Computed values

pyrite-type SiP2 in Pa-3 was studied in GGA-PBEsol, where its formation energy equals -0.21 eV/atom.
Within GGA-PBEsol, orthorhombic KClO4 is found to have a lattice constant a of 8.844 Å, a lattice constant b of 5.671 Å and a lattice constant c of 7.278 Å. Measurements on it find a = 8.768, b = 5.624, c = 7.204 Å (120 K, diffraction, on the paper's own axes).
Ba2ZnV2O8 in P2_1/c was studied in r²SCAN, where its cohesive energy equals 5.73 eV per atom.
wurtzite CuH was studied in r²SCAN, where its calculated least direct gap equals 1.69 eV.